According to r2SCAN meta-GGA, O$_9$Pb$_3$Ti$_2$Zr (No. 65) (P = 8 GPa) has a m$_e$* of 0.72 m_0. According to GW (G0W0 from PBEsol), Ge$_2$SSe (No. 26) has a calculated band gap of 1.2 eV. In experiments on Ge2SSe (alloy, Pnma), the band gap is 1.38 eV (polarised absorption and photoreflectance). At the HSE06@PBE level, paraelectric LiO$_3$Ta (+4.5% biaxial strain parallel to (0001), zero out-of-plane strain) shows a calculated band gap of 4.8 eV. Measurements on unstrained LiO3Ta (R3c) find a band gap of 4.7 eV. According to PET-OMat-S (machine-learned potential), AlAsIn$_2$Sb$_2$ (No. 156) has a G$_{Hill}$ of 20.38 GPa, a VRH-averaged elastic modulus E of 52.65 GPa, an elastic stiffness c11 of 70.27 GPa, an elastic stiffness c12 of 28.32 GPa, an elastic stiffness c13 of 25.10 GPa and an elastic stiffness c33 of 82.59 GPa. At the DFT (PBE) level, Mg$_8$S$_4$Se$_3$Te (No. 156) (+1.5% isotropic strain within the (0001) plane) shows a m$_e$* of 0.23 m_0. At the HSE06@PBE level, a sheet of Mo3SSe3Te2 (+1% biaxial strain in its plane) shows a calculated lowest direct band-gap energy E$_{dir}$ of 1.854 eV. At the DFT (PBEsol) level, B$_2$GaN$_2$P (No. 156) (P = 8 GPa) shows a m$_e$* of 0.41 m_0. At the MS2 level, Cu2NiSn (Fm-3m) shows a near-Fermi-level density of states (DOS, window half-width ≈ 0.2 eV) of 0.405 states/eV per atom and a mean magnitude of the group velocity on the Fermi surface of 7.863 10⁵ m/s.